Computed values

Q: What does PET-OMat-S (machine-learned potential) give for Ag2 Pd1 Ti3 in P4/mmm?
A: The incompressibility is 112 GPa.

Task: estimate the AM05 result for caesium hexachloroniobate(V) (CsNbCl6) in R-3 (P = 8 GPa).
Answer: calculated band gap Eg 1.87 eV

Q: What does SG4 give for LiZn2GaS4 in I-42m (remark: doubtful: it includes the strain energy of another functional's geometry)?
A: The E_form is -0.86 eV/atom.

Q: What does HISS give for Ni6 Ta1 V1 in Cmmm?
A: The calculated band gap Eg is 0.00 eV.

Task: estimate the DFT (r2SCAN) result for Lu6As2PSb3 in C2/m.
Answer: calculated band gap Eg 0.00 eV

Task: estimate the hybrid DFT (HSE06) result for Pt5 Rh1 in C2/m.
Answer: calculated band gap Eg 0.00 eV

Q: What does DFT (r2SCAN) give for Co2 Mn1 in Fd-3m?
A: The theoretical density is 7.810 g/cm^3, the ⟨dNN⟩ is 2.486 Å, the lattice parameter a is 6.649 Å and the avg. NN distance at the Mn site (16 neighbors) is 2.787 Å.

Task: estimate the DFT (r2SCAN) result for NbMoSeTe3 in P3m1 (+3% biaxial strain in the (0001) plane, other dimensions held).
Answer: net spin moment 0.14 μB per atom

Task: estimate the r2SCAN+D3(BJ) result for cinnabar-type HgSe in P3221 (+1.5% biaxial strain in the (11-20) plane).
Answer: lattice parameter a 4.356 Å, lattice constant c 9.955 Å, theoretical density 8.619 g/cm^3, ⟨dNN⟩ 2.514 Å, shortest center-to-vertex distance in the Se coordination polyhedron 2.513 Å and distance from Se to its farthest first-shell neighbor 2.516 Å
When unstrained HgSe (sphalerite, F-43m) is measured, the density is 8.25 g/cm³.

Q: What does HSEsol give for ZnGe in P-1 (on the lattice of AlGe)?
A: The calculated band gap Eg is 0.00 eV.

Q: What does HSEsol give for zinc-blende ZnSe in F-43m (+4.5% uniaxial strain along [110], other dimensions held)?
A: The calculated smallest direct gap is 1.971 eV.
When unstrained ZnSe (sphalerite, F-43m) is measured, the band gap is 2.58 eV (at Γ).

Q: What does DFT (r2SCAN) give for Ti2Ni in I4/mmm?
A: The cell volume per atom is 14.4 Å³ per atom.
As measured, Ti2Ni (Fd-3m) has a volume of 14.94 Å³/atom (diffraction).

Q: What does MACE-MPA-0 (machine-learned potential) give for Mg1 Ni3 W1 Zn1 in I4/mmm?
A: The G_Hill is 61.88 GPa, the Hill-averaged Young's modulus is 160.7 GPa, the maximum zone-centre phonon frequency ω_max of the modelled cell is 284.4 cm⁻¹, the mixing energy relative to WNi3Zn2 and WNi3Mg2 in the P4/mmm structure is -12.95 meV/atom, the Poisson's ratio from the Hill-averaged bulk and shear moduli is 0.299 and the polycrystalline longitudinal sound velocity is 4.764 km/s.

Task: estimate the DFT (r2SCAN) result for Hf1 Ni2 Si2 in I4/mmm.
Answer: ρλ figure of merit for c-axis transport 7.122 10⁻¹⁶ Ω m²

Task: estimate the DFT (PBEsol) result for CSi9 in R3m (remark: without LO-TO splitting).
Answer: ω_max(Γ) 723 cm⁻¹

Task: estimate the AM05 result for Cd1 Pb4 S1 Te4 in R-3m (remark: doubtful: it includes the strain energy of another functional's geometry).
Answer: E_form -0.37 eV/atom

Q: What does r2SCAN+SOC give for B3 C1 Nb2 Zr4 in C2?
A: The density of states N(E) averaged over approximately EF ± 0.2 eV is 0.644 states/eV per atom.

Q: What does TPSS give for hexagonal magnesium diboride (-3% strain applied along the [11-20] axis)?
A: The density of states N(E) averaged over approximately EF ± 0.2 eV is 0.224 states/eV per atom and the ⟨vF⟩ is 8.389 10⁵ m/s.

Q: What does DFT (PBEsol) give for ZnS in P63mc (at 2.5 GPa) (remark: without LO-TO splitting)?
A: The ω_max(Γ) is 351 cm⁻¹.
As measured, ZnS (F-43m) at ambient pressure has a highest zone-centre phonon of 277 cm⁻¹ (Raman scattering at room temperature).

Q: What does SevenNet-0+D3(BJ) (machine-learned potential) give for ordered GaSe0.75S0.25 in P63mc?
A: The G_Hill is 14.08 GPa, the Hill-averaged Young's modulus is 36.08 GPa, the C11 is 72.35 GPa, the C12 is 27.03 GPa, the C13 is 7.76 GPa and the C33 is 38.10 GPa.

Task: estimate the PET-OMAD-S (machine-learned potential) result for Al1 Cs2 Sc1 Te4 in C2.
Answer: incompressibility 12 GPa

Task: estimate the PET-OMAD-S (machine-learned potential) result for Sc1 Ti5 in P-62m.
Answer: cell volume per atom 17.7 Å³ per atom

Q: What does DFT (r2SCAN) give for Ca1 O3 Sr2 in P-3m1?
A: The cell volume per atom is 16.1 Å³ per atom.

Task: estimate the mBJ result for Ba2LaRuO6 in R-3 (remark: not the ground state).
Answer: max. atomic spin moment ms 2.114 μ_B
Experiment gives Ba2LaRuO6 (P-1) an ordered moment of 1.96 μB (powder, for Ru, neutron diffraction).

Task: estimate the DFT (r2SCAN) result for O2 Rb1 Y1 in R-3m (lattice parameters set to RbLaO2 values).
Answer: calculated band gap Eg 3.65 eV

Q: What does DFT (PBEsol) give for F6 In1 Na1 Ti1 in P312?
A: The C13 is 15.64 GPa, the C33 is 22.82 GPa, the C44 is 8.65 GPa, the Poisson's ratio from the Hill-averaged bulk and shear moduli is 0.350, the polycrystalline longitudinal sound velocity is 3.214 km/s and the polycrystalline shear wave velocity is 1.544 km/s.

Q: What does TPSS give for Cu1 Nb3 Ru2 in P4/mmm (remark: doubtful: it includes the strain energy of another functional's geometry)?
A: The E_form is -0.07 eV/atom.

Q: What does DFT (LDA) give for As4 Ga3 In4 P3 in R3m (remark: doubtful: it includes the strain energy of another functional's geometry)?
A: The E_form is -0.23 eV/atom.

Task: estimate the DFT (r2SCAN) result for Cs2Cd2SSe2 in C2/m (-2% biaxial strain in the (100) plane).
Answer: cell volume per atom 33.2 Å³ per atom

Q: What does DFT (LDA) give for PbFCl-type PbFBr (lattice parameters set to PbFCl values)?
A: The calculated smallest direct gap is 2.396 eV.

Q: What does r2SCAN+D3(BJ) give for Sr2GaSbO6 in I4/m?
A: The E_form is -2.54 eV/atom.

Q: What does PET-OMAD-S (machine-learned potential) give for Ba1 Pb3 Se4 in Cmmm (remark: without LO-TO splitting)?
A: The ω_max(Γ) is 147 cm⁻¹.